Calculated properties

Nb5Cu (#123) by r²SCAN+SOC => V/N 17.0 Å3/atom
ZnSnP2 (#115) by CAM-B3LYP => calculated energy gap 3.83 eV [measured: ZnSnP2 (chalcopyrite, I-42d): band gap = 1.45 eV (300 K, direct, undoped)]
La4HfZr3Ge4 (#12) by MACE-MPA-0 (machine-learned potential) => Voigt–Reuss–Hill shear modulus 28.51 GPa, E_Hill 73.05 GPa, highest zone-center phonon frequency of the computed cell 141.9 1/cm, mixing energy relative to LaZrGe and LaHfGe in the I4/mmm structure -0.735 meV/atom, isotropic Poisson ratio (VRH) 0.281, isotropic aggregate VP 3.658 km/s
CoNiGa2 (#123) by r²SCAN => cell parameter a 4.023 Å, c-axis lattice parameter 2.937 Å, volumetric mass density 8.984 g cm⁻³, average distance from each atom to its closest neighbor 2.490 Å, avg. distance from Ga to its 8 NNs 2.490 Å
MgCd2HgO4 (#65) by SevenNet-l3i5 (machine-learned potential) => heat of formation -1.17 eV per atom
AgCu5 (#123), external pressure of 20 GPa by rev-vdW-DF2 => V/N 11.4 Å3/atom
Cd4BeTe5 (Imm2) by GGA-PBEsol => calculated Eg (direct) 0.948 eV
GeBi2Te4 (R-3m) by LDA => calculated energy gap 0.34 eV [measured: band gap = 0.18 eV]
FeCoPt2 (P4/mmm) by GGA-PBEsol => cell parameter a 3.775 Å, c-axis lattice parameter 3.703 Å, volumetric mass density 15.89 g cm⁻³, average distance from each atom to its closest neighbor 2.644 Å, avg. distance from Pt to its 12 NNs 2.652 Å
Lu2TeS (R-3m) by r²SCAN => electronic density of states near the Fermi level (within about 0.2 eV) 0.320 states/eV per atom, Fermi velocity averaged over the Fermi surface 3.866 10⁵ m/s, unscreened plasma energy averaged over polarisation directions 2.368 eV, in-plane Drude plasma frequency 2.760 eV, product of resistivity and electron mean free path, averaged over directions 43.01 10⁻¹⁶ Ω m², ρ0λ within the basal plane 32.37 10⁻¹⁶ Ω m²
wurtzite BP (P63mc) by HSE => calculated Eg (direct) 3.654 eV [measured: BP (F-43m): smallest direct gap = 4.25 eV (film, photo- and electroreflectance)]
IrCo2Al3 (#123) by GGA-PBEsol => electronic density of states near the Fermi level (within about 0.4 eV) 0.401 states/eV per atom, degree of spin polarisation around EF 9.84 %, largest local spin magnetic moment μ_spin 0.162 μB